Calculated properties

* BaPbRu2O6 (I-42m): PBE volumetric mass density 8.209 g/cm3, mean nearest-neighbour distance 2.152 Å, lattice parameter along the a axis 5.663 Å, c 8.108 Å, average Ba-site bond length (8 nearest neighbors) 2.783 Å
* Hf$_2$SiGeTe$_8$ (Pmmm, orthorhombic): r2SCAN volumetric mass density 6.524 g/cm3, mean nearest-neighbour distance 2.797 Å, lattice parameter along the a axis 4.105 Å, b-axis length 9.549 Å, c 9.600 Å, average Hf-site bond length (6 nearest neighbors) 2.832 Å
* Ba$_2$SnTiO$_6$ (P4/mmm, tetragonal), +1% uniaxial strain along [100]: PBE conduction-band effective mass 0.29 mₑ
* Hf$_3$SiO$_8$ (Immm, orthorhombic), Immm order: SevenNet-0 (machine-learned potential) mean atomic volume 12 Å3/atom
* ilmenite-type MnSnO3 (R-3), +3% biaxial strain in the (0001) plane, other dimensions held: HSE06 magnetic moment per atom 0.0 Bohr magnetons per atom
* VNbSiN (R3m), at 1.5 GPa: PBEsol average DOS within approximately ±0.2 eV of the Fermi level 0.903 states/eV per atom, mean Fermi speed 3.100 10⁵ m/s
* CrMnCuGa (P4mm), at 12 GPa: PBE mean atomic volume 12 Å3/atom
* Ni$_2$MnHg (Fm$\bar{3}$m, cubic): r2SCAN mean atomic volume 14 Å3/atom
* PF$_4$Cl (P4/nmm, tetragonal): PBE volumetric mass density 2.233 g/cm3, mean nearest-neighbour distance 1.776 Å, lattice parameter along the a axis 6.341 Å, c 5.267 Å, average Cl-site bond length (20 nearest neighbors) 3.396 Å
* antiferrodistortive strontium titanium oxide, +1.5% biaxial strain in the (001) plane, other dimensions held: PET-OMat-S (machine-learned potential) strain energy per atom 6.111 meV per atom, half-trace of the in-plane stress tensor (compression negative) 5.158 GPa
* LaCuS$_2$ (P2$_1$/c, monoclinic): HSE06 calculated minimum direct band gap 2.212 eV
* 3R-tantalum(IV) selenide, started as R3m (form 1): rev-vdW-DF2 (remark: doubtful: it includes the strain energy of another functional's geometry) formation energy per atom -0.8 eV per atom
* Ba$_2$ZrSnO$_6$ (P4/mmm, tetragonal), -1.2% biaxial strain in the (001) plane: rigid-ion Morse (force field) strain energy per atom 4.898 meV per atom, half-trace of the in-plane stress tensor (compression negative) -4.668 GPa
* Pb$_3$SnTi$_2$O$_9$ (P4mm, tetragonal), -0.5% biaxial strain in the (001) plane: PBE calculated minimum direct band gap 2.143 eV
* Hf2SSeTe2 (P3m1), P3m1 order with 40% unlike pairs: r2SCAN+rVV10 average DOS within approximately ±0.4 eV of the Fermi level 0.169 states/eV per atom
* hexagonal molybdenum(IV) telluride, +3.6% uniaxial strain along [1-100], other dimensions held: r2SCAN+rVV10 (remark: without LO-TO splitting) ω$_{max}$(Γ) 289 1/cm [expt.: unstrained MoTe2 (P63/mmc): highest zone-centre phonon 290 cm⁻¹ (micro-Raman)]